{"formula": "MoS2", "case": "sheet, -0.8% biaxial strain in its plane", "xc": "GGA-PBEsol", "remark": "without LO-TO splitting", "highest-frequency Γ mode without LO–TO splitting [cm^-1]": 476}
{"formula": "PZT 60/40", "sg": "No. 160", "xc": "MACE-MPA-0 (machine-learned potential)", "formation energy from the elements [eV/atom]": -2.53}
{"formula": "TaSbO5", "sg": "No. 38", "xc": "PBEsol+U", "bulk modulus [GPa]": 182}
{"formula": "CeAuSb2", "sg": "No. 129", "xc": "GGA-PBEsol", "maximum local spin moment [Bohr magnetons]": 0.465, "measured": "ordered moment 1.8 μB (for Ce, give or take 0.2, the amplitude of a sinusoidal spin-density wave, at 2 K, by neutron diffraction, on a single crystal)"}
{"formula": "TiO2", "sg": "P3221", "case": "+1.6% uniaxial strain along [1-100], other dimensions held", "xc": "PBEsol+U", "remark": "doubtful", "hole eff. mass (directional harmonic avg.) [m0]": 1.734, "measured": "unstrained TiO2 (anatase, I41/amd): hole mass 0.8 m_e"}
{"formula": "sodium bismuthate", "sg": "No. 12", "xc": "SevenNet-0 (machine-learned potential)", "mean atomic volume [Å3/atom]": 15.8, "measured": "NaBiO3 (R-3): volume 14.31 Å³/atom (diffraction)"}
{"formula": "LuAg2", "sg": "No. 139", "xc": "WC", "calculated E_gap [eV]": 0.00}
{"formula": "TiCoPtAl", "sg": "No. 99", "xc": "LDA", "density of states N(E) averaged over approximately E_F ± 0.2 eV [states/eV per atom]": 0.865, "average band velocity magnitude at E_F [10⁵ m/s]": 2.816}
{"formula": "sudburyite (palladium antimonide)", "xc": "r²SCAN", "mean atomic volume [Å3/atom]": 20.6, "measured": "volume 20.10 Å³/atom (diffraction)"}
{"formula": "HfNb5N6", "sg": "No. 12", "xc": "GGA-PBE", "formation energy from the elements [eV/atom]": -1.11}
{"formula": "In3Al3N4P2", "sg": "No. 156", "case": "6 GPa", "xc": "r²SCAN", "mean atomic volume [Å3/atom]": 15.3}
{"formula": "B20 MnSi", "sg": "P213", "xc": "MACE-MPA-0 (machine-learned potential)", "mean atomic volume [Å3/atom]": 11.8, "measured": "volume 11.82 Å³/atom (diffraction)"}
{"formula": "Na2TaNbO6", "sg": "No. 225", "xc": "GW (G0W0 from PBE)", "calculated E_gap [eV]": 2.86}
{"formula": "LuNi5", "sg": "No. 191", "xc": "GGA-PBE", "mean atomic volume [Å3/atom]": 13.4, "measured": "volume 13.39 Å³/atom (diffraction)"}
{"formula": "WTeCrO9", "sg": "No. 156", "xc": "PET-MAD-S 1.6 (machine-learned potential)", "remark": "without LO-TO splitting", "highest-frequency Γ mode without LO–TO splitting [cm^-1]": 1007}
{"formula": "Cs2PtI3F3", "sg": "No. 42", "xc": "optB88-vdW", "mean atomic volume [Å3/atom]": 32.6}
{"formula": "ordered CsCl0.5Br0.5", "sg": "No. 166", "xc": "PBEsol+D3(BJ)", "mean atomic volume [Å3/atom]": 41.4}
{"formula": "ordered Mg0.5Cd0.5Te", "sg": "No. 122", "xc": "GGA-PBE", "mean atomic volume [Å3/atom]": 35.3}
{"formula": "NaCl-type magnesium telluride", "xc": "PBE+D3(BJ)", "mean atomic volume [Å3/atom]": 25.4, "measured": "MgTe (P63mc): volume 33.00 Å³/atom (diffraction)"}
{"formula": "La2MnAlO6", "sg": "No. 123", "xc": "LDA", "mean atomic volume [Å3/atom]": 10.6}
{"formula": "Al2SnO5", "sg": "Cmcm", "xc": "rigid-ion Morse (force field)", "lowest ω_opt(Γ) (< 0 if imaginary) [cm^-1]": 92.78}
{"formula": "monoclinic scandia", "xc": "r²SCAN", "remark": "doubtful: it includes the strain energy of another functional's geometry", "formation energy from the elements [eV/atom]": -3.82, "measured": "Sc2O3 (Ia-3): formation enthalpy -455.4 kcal/mol (298 K)"}
{"formula": "Al3PAs2", "sg": "No. 156", "case": "(11-20) biaxial strain, ε = +1.5%", "xc": "revTPSS", "remark": "doubtful", "electron band mass [m0]": 0.32}
{"formula": "zinc-blende MgSe", "sg": "F-43m", "xc": "GGA-PBE", "mean atomic volume [Å3/atom]": 26.9}